First-principles data

Q: What does PBE give for trigonal MgSn2O3 [P3m1]?
A: The atomic volume is 18.2 Å^3/atom.

Task: estimate the PBEsol result for monoclinic ordered Sn0.5Si0.5O2 [P21/c] (under an applied pressure of 2.5 GPa).
Answer: atomic volume 9.7 Å^3/atom

Q: What does PBEsol give for hexagonal Pd6GeSi2 [P-62m]?
A: The atomic volume is 14.2 Å^3/atom.

Task: estimate the MACE-MPA-0 (machine-learned potential) result for hexagonal TaSn [P63/mmc].
Answer: atomic volume 27.1 Å^3/atom

Q: What does PBE+D3(BJ) give for orthorhombic ordered ZnSe0.6Te0.4 [Imm2] (uniaxial strain ∥ [001]: +2%)?
A: The atomic volume is 25.2 Å^3/atom.

Task: estimate the PBEsol result for cubic Cu5Co3 [Im-3m].
Answer: atomic volume 11.0 Å^3/atom

Q: What does PET-MAD-S 1.6 (machine-learned potential) give for tetragonal ordered Hf0.5Zr0.5N [P4/nmm] (under biaxial strain of -2.4% in the (110) plane)?
A: The atomic volume is 11.4 Å^3/atom.

Task: estimate the LDA result for SiSe2 [Ibam] (-1.5% biaxial strain in the (100) plane).
Answer: atomic volume 25.8 Å^3/atom
In the lab, unstrained SiSe2 (Ibam) shows a volume of 28.25 Å³/atom (diffraction).

Q: What does r²SCAN give for orthorhombic Ru7Ni3 [Amm2] (under biaxial strain of +0.8% in the (100) plane)?
A: The atomic volume is 12.8 Å^3/atom.

Task: estimate the MACE-MPA-0 (machine-learned potential) result for Mo4AlSe8 [F-43m].
Answer: atomic volume 20.8 Å^3/atom

Q: What does PET-OMat-S (machine-learned potential) give for tetragonal Ge [I4/mmm] (input structure in space group I4/mmm)?
A: The atomic volume is 19.5 Å^3/atom.
In experiments on Ge (Fd-3m), the volume is 22.64 Å³/atom (298 K, diffraction).

Task: estimate the PBE result for hexagonal TiSiC2 [P63mc] (under biaxial strain of +2% in the (0001) plane).
Answer: atomic volume 12.1 Å^3/atom

Task: estimate the PBE result for orthorhombic ordered Ba0.5Sr0.5Zr0.5Ti0.5O3 [Pmmm] (uniaxial strain ∥ [010]: -0.8%).
Answer: atomic volume 13.7 Å^3/atom

Task: estimate the PBE+D3(BJ) result for Ga2SeS [P-6m2].
Answer: atomic volume 23.1 Å^3/atom

Q: What does PBEsol give for tetragonal Ba3HfSn2O9 [P4/mmm]?
A: The atomic volume is 14.2 Å^3/atom.

Q: What does vdW-DF-C09 give for tetragonal Na4AsBr [I4/mmm]?
A: The atomic volume is 28.1 Å^3/atom.

Task: estimate the r²SCAN result for rhombohedral PbSi4C5 [R3m].
Answer: atomic volume 11.7 Å^3/atom

Task: estimate the GFN1-xTB (tight binding) result for tetragonal ordered W0.875Mo0.125 [P-4m2] (uniaxial strain ∥ [110]: -1%).
Answer: atomic volume 17.8 Å^3/atom

Q: What does PBEsol give for cubic FePtMn2 [F-43m]?
A: The atomic volume is 12.6 Å^3/atom.

Task: estimate the MACE-MPA-0 (machine-learned potential) result for monoclinic Hf3SnO8 [P2/m].
Answer: atomic volume 12.7 Å^3/atom

Q: What does rigid-ion Morse (force field) give for ScZnAlO4 [R3m] (-3% biaxial strain in the (0001) plane)?
A: The atomic volume is 10.3 Å^3/atom.

Q: What does PBEsol give for CoPt3Ni2Cu6 [Pmm2] (+2.4% biaxial strain in the (100) plane)?
A: The atomic volume is 12.6 Å^3/atom.

Task: estimate the PET-MAD-S 1.6 (machine-learned potential) result for tetragonal ordered PbS0.2Te0.8 [I4/mmm].
Answer: atomic volume 33.5 Å^3/atom

Task: estimate the PET-OMat-S (machine-learned potential) result for vacancy-ordered double perovskite Cs2WCl6 [Fm-3m].
Answer: atomic volume 33.1 Å^3/atom
Experimentally, it has a volume of 29.87 Å³/atom (293 K, diffraction).

Q: What does PET-OMat-S (machine-learned potential) give for orthorhombic ordered Ta0.5Nb0.5P [Pmm2] (uniaxial strain ∥ [100]: +0.5%)?
A: The atomic volume is 16.1 Å^3/atom.

Q: What does PBE give for monoclinic Ni3In2Sb2 [Cm] (under biaxial strain of -1.5% in the (010) plane)?
A: The atomic volume is 18.2 Å^3/atom.

Q: What does PET-MAD-S 1.6 (machine-learned potential) give for rhombohedral Y3AlO6 [R3] (uniaxial strain ∥ [11-20]: -1.2%)?
A: The atomic volume is 12.6 Å^3/atom.

Task: estimate the PBEsol result for MgZnAl4O8 [F-43m].
Answer: atomic volume 9.6 Å^3/atom

Task: estimate the PBE result for monoclinic NaCu3Ru2S6 [C2/m].
Answer: atomic volume 20.0 Å^3/atom

Q: What does r²SCAN give for monoclinic ordered In0.75Al0.25N [Pm] (uniaxial strain ∥ [100]: +2%)?
A: The atomic volume is 14.3 Å^3/atom.

Q: What does PBE+D3(BJ) give for trigonal ordered In0.75Ga0.25Se [P3m1] (under biaxial strain of -2% in the (0001) plane)?
A: The atomic volume is 27.2 Å^3/atom.

Q: What does r²SCAN give for orthorhombic PdNi6AuIn4 [Pmm2]?
A: The atomic volume is 16.4 Å^3/atom.